## Zr3Ag (No. 221), -1.5% (001) biaxial strain, out-of-plane dimension fixed
EAM (force field) results
lowest ω_opt(Γ) (< 0 if imaginary): 124.8 cm^-1

## PbMgS2 (No. 160)
r²SCAN results
remark: doubtful: it includes the strain energy of another functional's geometry
formation energy: -1.02 eV atom⁻¹

## wurtzite carborundum, under uniaxial strain of -0.5% in the [0001] direction
GGA-PBE results
lowest ω_opt(Γ) (< 0 if imaginary): 257.0 cm^-1
mean clamped-ion dielectric constant: 7.062
expt.: unstrained SiC (2H, P63mc): electronic permittivity 6.84 (along c)

## Ni2GeSi (No. 31), +1% biaxial strain parallel to (010)
GGA-PBEsol results
electronic DOS in a window of about ±0.2 eV centered on the Fermi energy: 0.272 states/eV per atom
ΔE vs. the undeformed cell: 2.021 meV atom⁻¹
average in-plane stress (tensile positive): 2.467 GPa

## Li2Cu2MoS4 (No. 121)
GGA-PBEsol results
remark: doubtful: it includes the strain energy of another functional's geometry
formation energy: -0.52 eV atom⁻¹

## HfZr2S5Se (P3m1)
GGA-PBE results
remark: doubtful: it includes the strain energy of another functional's geometry
formation energy: -1.59 eV atom⁻¹

## CdGeN2 (cadmium germanium nitride) (No. 156), +3% (0001) biaxial strain, out-of-plane dimension fixed
rSCAN results
calculated band-gap energy: 0.00 eV

## YLi2B2C (No. 139)
GGA-PBE results
cell volume per atom: 12.9 Å^3/atom

## M'-YTaO4 (P2/c)
SevenNet-0+D3(BJ) (machine-learned potential) results
formation energy: -3.35 eV atom⁻¹
expt.: formation enthalpy -2067 kJ/mol (M' monoclinic, powder, 298 K, oxide melt solution calorimetry with literature oxide enthalpies)

## Mg3BiPAs2 (No. 187), under 0.5 GPa pressure
PET-OMAD-S+D3(BJ) (machine-learned potential) results
cell volume per atom: 27.9 Å^3/atom

## LaYAl2O6 (No. 123)
GGA-PBEsol results
electron effective mass: 0.50 m_e

## CsNiSO4 (No. 62)
PBE+U results
formation energy: -1.69 eV atom⁻¹

## ZrTiO4 (zirconium titanate) (No. 65), -1% biaxial strain parallel to (001)
vdW-DF-C09 results
hole effective mass (harmonic mean over directions): 1.799 m_e

## Ba2AlTaO6 (P4/mmm), +2% biaxial strain in the (100) plane
GGA-PBEsol results
ΔE vs. the undeformed cell: 9.297 meV atom⁻¹
average in-plane stress (tensile positive): 5.912 GPa

## LuTlTe2 (No. 140)
r²SCAN results
remark: without LO-TO splitting
top zone-centre optical mode: 164 cm^-1

## Ti3V2N5 (No. 166)
r²SCAN results
formation energy: -1.66 eV atom⁻¹

## Zn4S3O (No. 8), +2.4% biaxial strain parallel to (010)
PBE+D3(BJ) results
hole effective mass (harmonic mean over directions): 0.354 m_e
ΔE vs. the undeformed cell: 8.595 meV atom⁻¹
average in-plane stress (tensile positive): 3.366 GPa

## SiGe (No. 51), under uniaxial strain of -0.8% in the [001] direction
GGA-PBEsol results
cell volume per atom: 21.4 Å^3/atom

## GaBPSb (R3m)
PBEsol+D3(BJ) results
lowest ω_opt(Γ) (< 0 if imaginary): 80.66 cm^-1

## AlGaAs2 (No. 216)
GFN1-xTB (tight binding) results
E − E(P-4m2 ordering): 5.020 meV atom⁻¹

## RuCoNiSi6 (P3m1), +1.5% biaxial strain in the (10-10) plane, other dimensions held
PET-OMat-S (machine-learned potential) results
ΔE vs. the undeformed cell: 6.382 meV atom⁻¹
average in-plane stress (tensile positive): 4.857 GPa

## Rb2PbO3 (No. 63), under uniaxial strain of +0.8% in the [100] direction
GGA-PBEsol results
cell volume per atom: 20.3 Å^3/atom
expt.: unstrained Rb2PbO3 (Cmc21): volume 20.34 Å³/atom (diffraction)

## GeSiO4 (P-421m), +1.5% uniaxial strain along [001], other dimensions held
PET-MAD-S 1.6 (machine-learned potential) results
ΔE vs. the undeformed cell: 3.663 meV atom⁻¹
σ (uniaxial, tension positive): 9.048 GPa

## ZrCoH3 (zirconium cobalt trihydride) (No. 63), ferromagnetic order
r²SCAN results
electronic DOS in a window of about ±0.2 eV centered on the Fermi energy: 0.311 states/eV per atom
spin polarisation of the electronic states near the Fermi level: -52.31 %
maximum spin magnetic moment on a single atom: 1.093 μB

## Sc3Al2N5 (I4/mmm)
GGA-PBE results
cell volume per atom: 10.4 Å^3/atom

## zinc-blende InP (F-43m)
PET-MAD-S 1.6 (machine-learned potential) results
cell volume per atom: 25.7 Å^3/atom
expt.: volume 25.27 Å³/atom (diffraction)

## C3Si5 (Cm), at 8 GPa
PET-OMat-S (machine-learned potential) results
cell volume per atom: 11.4 Å^3/atom

## Cd3GaN (No. 221), in the Zn3GaN lattice
GGA-PBEsol results
lowest ω_opt(Γ) (< 0 if imaginary): -68.86 cm^-1

## Hf4TaC5 (I4/mmm)
MS2 results
calculated band-gap energy: 0.00 eV

## MoSTe (No. 160)
PBE+D2 results
cell volume per atom: 21.2 Å^3/atom

## Co2Ni2CuPd (No. 156), under uniaxial strain of -2% in the [0001] direction
GGA-PBE results
mean lateral strain ε_lat: 0.508 %

## MoSe2 (molybdenum(IV) selenide), nanosheet, +1% equibiaxial in-plane strain
LAK results
conduction band minimum below the vacuum level: 4.23 eV